DFT results

Experimentally, MoZnO4 (P-1) has a volume of 14.27 Å³/atom (diffraction). r²SCAN gives MoZnO4 in I-4 a volume of 24.9 Å3/atom.
r²SCAN+rVV10 gives LaAuO2(SeO4) in P2/c a volume of 16.1 Å3/atom.